crystal; symmetry; system; functional; remark; result; lab value
tetragonal ScRhGa5; P4/mmm; -; PBEsol+DMFT; -; "largest lasting moment of a d shell in the paramagnet 0.048 μB; largest instantaneous moment of a d shell 1.142 μB; mass enhancement of the quasiparticles 1.014"; -
InB3N4; P-43m; -; DFT-PBEsol; without LO-TO splitting; highest zone-center phonon frequency 992 cm-1; -
monoclinic La2AuZnAg2; Cm; -; DFT-HSE06; doubtful: the cell and its end members may not have kept one structure; energy of mixing from La2AuAg3 and La2AuZn3 in the Pmm2 structure -9.961 meV/atom; -
tetragonal Hf2MoCu; P4/mmm; -; TM; -; volume 17.2 Å³/atom; -
orthorhombic TaMo2; Cmcm; -; AM05; -; density of states within about 0.2 eV of the Fermi level 0.519 states/eV per atom; -
CsK2RbAu2P2; Pm; -; DFT-PBEsol; without LO-TO splitting; highest zone-center phonon frequency 312 cm-1; -
tetragonal aluminium monoxycarbide (Al2CO); P-4m2; (001) biaxial strain, ε = -2%; DFT-r2SCAN; -; "energy relative to the unstrained cell 7.205 meV/atom; mean in-plane stress, positive in tension -5.197 GPa"; -
triclinic RbCdAsBr3Cl3; P1; cell parameters taken from RbCdSbBr3Cl3; DFT-PBEsol; -; lowest optical phonon at the zone centre (negative if imaginary) 28.93 cm⁻¹; -
hexagonal WS2O; P6/mmm; -; DFT (LDA); -; bulk modulus 111 GPa; -
tetragonal AlSnSe2; I4/mcm; -; DFT-PBEsol; -; volume 25.5 Å³/atom; -
2H-gallium monoarsenide; -; (11-20) biaxial strain, ε = -1.5%; PET-OMAD-S (machine-learned potential); -; "mean lattice thermal conductivity at 300 K 28.45 W/(m K); lattice thermal conductivity across the c axis at 300 K 28.37 W/(m K); lattice thermal conductivity along the c axis at 300 K 28.62 W/(m K); mean lattice thermal conductivity at 300 K with a single isotope of each element 28.90 W/(m K)"; unstrained GaAs (F-43m): thermal conductivity 46 W/(m K) (typical value), thermal conductivity 0.48 W/(cm K) (rounded guide value), thermal conductivity 0.455 W/(cm K)
trigonal CsGaSbH; P3m1; -; DFT-PBEsol; -; elastic Debye temperature 203.3 K; -
NiInSn; I4/mmm; on the lattice of NiAuSn; vdW-DF3-opt1; -; density of states within about 0.2 eV of the Fermi level 0.363 states/eV per atom; -
SrRuSi3; I4mm; -; DFT-PBEsol; -; phonon-limited resistivity at 300 K 28.4 μΩ cm; -
rhombohedral SrIn2SnO6; R3; cell parameters taken from CaIn2SnO6; HISS; -; calculated smallest direct gap 4.331 eV; -
trigonal BeCd2Hg3Te6; P3m1; -; DFT-PBEsol; -; formation energy -0.21 eV/atom; -
tetragonal LiIn2SbTe2; I-4m2; (110) biaxial strain, ε = -1.5%; DFT-HSE06; -; lowest optical phonon at the zone centre (negative if imaginary) 40.56 cm⁻¹; -
trigonal SnGe; P3m1; (11-20) biaxial strain, ε = -0.75%; DFT-r2SCAN; -; strain normal to the (11-20) plane 0.431 %; -
tetragonal MoRh; P4/mmm; -; HISS; without LO-TO splitting; highest zone-center phonon frequency 207 cm-1; -
trigonal TiTaGaC; P-3m1; (0001) biaxial strain, ε = +3%; DFT (LDA); -; calculated band gap 0.00 eV; -
SrNiBr6; R-3m; on the lattice of RaNiBr6; DFT-PBEsol; -; lowest optical phonon at the zone centre (negative if imaginary) -29.69 cm⁻¹; -
rhombohedral Ta2Ti3Ir; R-3m; -; DFT-HSE06; -; "density of states within about 0.2 eV of the Fermi level 0.552 states/eV per atom; shear modulus (Hill average) 105.3 GPa; Young's modulus (Hill average) 267.6 GPa; elastic constant C11 295.9 GPa; elastic constant C12 92.93 GPa; elastic constant C13 158.5 GPa"; -
orthorhombic LiInMn2Sn2; Imma; -; DFT-HSE06; -; "density of states within about 0.4 eV of the Fermi level 0.292 states/eV per atom; largest spin moment on one atom 4.406 μB"; -
monoclinic GeSi3C6; Cm; at 15 gigapascals; GFN1-xTB (tight binding); doubtful: it relaxed to a cell whose proportions differ from the given one's by over 8%; volume 9.7 Å³/atom; -
cubic NbRhCo4; F-43m; -; MACE-MPA-0 (machine-learned potential); -; lowest optical phonon at the zone centre (negative if imaginary) 94.18 cm⁻¹; -
trigonal Ag3ZnAl6; P-3m1; -; DFT-PBEsol; -; calculated band gap 0.00 eV; -
hexagonal CsScS2; P63/mmc; uniaxial strain ε = -1.5% along [1-100]; DFT-HSE06; without LO-TO splitting; highest zone-center phonon frequency 374 cm-1; -
rhombohedral B3Al2N3P2; R3m; -; DFT-r2SCAN; -; density of states within about 0.2 eV of the Fermi level 0.129 states/eV per atom; -
double perovskite MgLa2GeO6; -; at 10 gigapascals; mTASK; -; calculated smallest direct gap 6.178 eV; -
hexagonal YAuP; P-6m2; -; HISS; -; calculated band gap 0.00 eV; -
tetragonal magnesium boronitride (Mg3BN3); P4/mmm; (001) biaxial strain, ε = +1.5%; DFT (LDA); -; volume 10.8 Å³/atom; unstrained Mg3BN3 (P63/mmc): volume 12.46 Å³/atom (diffraction)
hexagonal YNi2Al3; P6/mmm; cell parameters taken from YPd2Al3; LDA (VWN); -; net magnetic moment 0.00 μB/atom; -